Computed values

## AlKS2 (I-4m2)
MACE-MPA-0 (machine-learned potential) results
remark: without LO-TO splitting
highest phonon wavenumber at q = 0 (without LO–TO splitting): 457 cm^-1

## LiICl2 (P6_3/mmc)
optB88-vdW results
ΔHf: -1.24 eV atom⁻¹

## SnAg2MgS4 (P-42m)
PET-OMAD-S (machine-learned potential) results
volume per atom: 23.2 Å³/atom

## Ti4C5 (I4/m)
PBEsol+DMFT results
largest lasting magnetic moment of any d shell in the paramagnetic regime: 0.052 Bohr magnetons
highest instantaneous on-site magnetic moment of the d electrons: 1.474 Bohr magnetons
ratio of the quasiparticle effective mass to the band mass: 1.021

## CdSr2O3 (Imm2)
DFT (PBEsol) results
volume per atom: 15.5 Å³/atom

## Ti2CN (Pmma)
DFT (PBEsol) results
resistivity ρ at 300 K: 31.1 micro-ohm cm

## ordered AlAs0.4P0.6 (R3m)
PET-OMat-S (machine-learned potential) results
ΔHf: -0.56 eV atom⁻¹

## BaSiN2 (I-42d), ε_biax = +2.4% in the (110) plane
DFT (PBEsol) results
calculated electronic band gap: 2.18 eV
experiment: unstrained BaSiN2 (Cmce): band gap 4.1 eV (powder, diffuse reflectance)